## K-Mg compound KMg7 (P-6m2, No. 187)
r²SCAN results
electronic DOS in a window of about ±0.2 eV centered on the Fermi energy: 0.447 states/eV per atom

## titanium tin telluride (TiSnTe4) (P3m1, No. 156)
LDA results
electronic DOS in a window of about ±0.2 eV centered on the Fermi energy: 0.604 states/eV per atom

## tantalum oxide (Ta2O5) (Pmmn, No. 59), +1.5% uniaxial strain along [001]
PET-OMAD-S (machine-learned potential) results
remark: doubtful
strain energy E_s: 3.543 meV/atom
axial stress under uniaxial loading (tensile positive): 4.610 GPa

## Tl2As2SnS6 (P-3, No. 147)
PW91 results
calculated E_gap: 0.97 eV
experimental value: band gap 1.68 eV (powder, diffuse reflectance)

## zirconium molybdenum ruthenium silicide (Zr2MoRu3Si3) (Amm2, No. 38), +1% uniaxial strain along [100]
PET-OMat-S (machine-learned potential) results
mean atomic volume: 15.4 Å³/atom

## Cd4P6ICl (C2, No. 5), -0.8% biaxial strain in the (010) plane
r²SCAN results
longest P–neighbour distance in the first coordination sphere: 2.193 Å
lattice strain Δd/d_0 of the (010) planes: 0.712 %

## indium gold phosphide (InAuP2) (R3m, No. 160)
r²SCAN results
electronic DOS in a window of about ±0.2 eV centered on the Fermi energy: 0.520 states/eV per atom
avg. Fermi velocity v_F: 6.461 10⁵ m/s

## Ta2NbN3 (P-6), +0.5% biaxial strain in the (0001) plane
PBEsol results
mean atomic volume: 11.3 Å³/atom

## CoNi7SiGe7 (Cm), +2.25% biaxial strain in the (100) plane
PBEsol results
longest Ni–neighbour distance in the first coordination sphere: 2.925 Å
lattice strain Δd/d_0 of the (100) planes: -2.376 %

## strontium lead hafnium oxide (Sr2PbHf3O9) (P4/mmm, No. 123)
LDA results
calculated E_gap: 2.98 eV

## Ge2SSe, sheet
PBE results
E_vac − E_CBM: 3.36 eV

## Cu (Fm-3m)
PBEsol results
C44: 92.03 GPa
Poisson's ratio (Hill): 0.341
speed of sound (longitudinal, polycrystalline): 5.119 km s⁻¹
transverse sound velocity v_t of the polycrystalline aggregate: 2.514 km s⁻¹
θ_D^el: 374.0 K
experimental value: C44 75 GPa (cubic, single crystal, 298 K), Poisson's ratio 0.355 (polycrystal, 99.9% purity), longitudinal speed of sound 5.01 km/s (approximate), transverse speed of sound 2.25 km/s (torsion wave in bar), Debye temperature 315 K (fcc, mean value)

## InCuO (Cmme)
WC results
remark: doubtful: it includes the strain energy of another functional's geometry
ΔE_f: -0.45 eV/atom

## W2GeSiO8 (Cmmm, No. 65), on the lattice of Hf2GeSiO8
PBE results
electronic DOS in a window of about ±0.4 eV centered on the Fermi energy: 0.226 states/eV per atom

## InGa2N3 (Cm), +2% biaxial strain in the (100) plane
PBE0@PBE results
calculated E_gap: 1.92 eV

## silver indium germanide (Ag2InGe) (Fm-3m, No. 225)
PBE results
mean atomic volume: 20.2 Å³/atom

## TiSiO4 (R-3m), at 8 GPa
PBE results
m_e*: 1.23 m₀

## potassium iron arsenide (KFe2As2) (I4/mmm, No. 139)
PBEsol results
magnetization M: 0.28 μB per atom

## Ce-Ag-Ga compound CeAg2Ga2 (I4/mmm, No. 139), on the lattice of CeIr2Ga2
PBEsol results
maximum atom-resolved spin moment: 0.341 μB

## cadmium zinc oxide (CdZnO2) (P3m1, No. 156), -0.5% biaxial strain in the (0001) plane
SCAN results
calculated smallest direct gap: 0.320 eV

## VSiC2 (P6_3mc, No. 186)
PBEsol results
unit-cell parameter a: 3.099 Å
c-axis length: 10.44 Å
calculated density: 3.940 g/cm^3
average nearest-neighbour interatomic distance: 1.901 Å

## SnGeS2 (Pmc21)
LDA results
m_e*: 0.32 m₀

## cubic BaTiO3 (Pm-3m), +2.25% shear strain between [110] and [001]
PBEsol results
remark: without LO-TO splitting
ω_max(Γ): 476 1/cm
experimental value: unstrained BaTiO3 (P4mm): highest zone-centre phonon 515 cm⁻¹ (single crystal, Raman)

## C15 CaAl2
PBE results
electronic DOS in a window of about ±0.2 eV centered on the Fermi energy: 0.459 states/eV per atom
G_VRH: 42.40 GPa
Young's modulus (Voigt–Reuss–Hill average): 101.6 GPa
C11: 111.4 GPa
C12: 28.26 GPa
C44: 42.95 GPa
experimental value: Young's modulus 85.5 GPa (nanoindentation), C11 97 GPa

## Co-Ti compound CoTi (Pm-3m, No. 221)
AM05 results
electronic DOS in a window of about ±0.2 eV centered on the Fermi energy: 1.361 states/eV per atom
avg. Fermi velocity v_F: 3.179 10⁵ m/s
maximum atom-resolved spin moment: 0.001 μB

## CdSnSSe (Amm2, No. 38), at 6 GPa
r²SCAN results
mean atomic volume: 21.9 Å³/atom

## indium gallium aluminum nitride (InGaAlN3) (P3m1, No. 156), +3.6% uniaxial strain along [11-20]
SevenNet-l3i5 (machine-learned potential) results
mean atomic volume: 12.9 Å³/atom

## FeSe (F-43m)
rev-vdW-DF2 results
remark: not the ground state
electronic DOS in a window of about ±0.2 eV centered on the Fermi energy: 0.871 states/eV per atom
avg. Fermi velocity v_F: 4.057 10⁵ m/s
spin polarization near the Fermi level: 20.37 %
maximum atom-resolved spin moment: 0.623 μB
energy per atom referenced to the P63/mmc structure: 157.0 meV/atom

## SnGeSeTe (R3m, No. 160)
LDA results
K_0: 46 GPa

## lithium barium gallium fluoride (LiBaGaF6) (P-31c, No. 163), -0.5% uniaxial strain along [0001]
SevenNet-0+D3(BJ) (machine-learned potential) results
strain energy E_s: 0.061 meV/atom
axial stress under uniaxial loading (tensile positive): -0.263 GPa

## Hf4AuMgAl6 (C2/m)
MACE-MPA-0 (machine-learned potential) results
ΔE_f: -0.41 eV/atom

## magnesium zinc telluride (MgZnTe2) (P-4m2, No. 115)
PBEsol results
calculated density: 4.695 g/cm^3
average nearest-neighbour interatomic distance: 2.676 Å
unit-cell parameter a: 4.395 Å
c-axis length: 6.316 Å
⟨d_NN⟩ (Mg site, 4-fold coordination): 2.770 Å